{"compound": "B2 RuAl", "space_group": "Pm-3m", "method": "r2SCAN-L", "mean atomic volume [Å³/atom]": 13.4, "observed": "volume = 13.39 Å³/atom (diffraction)"}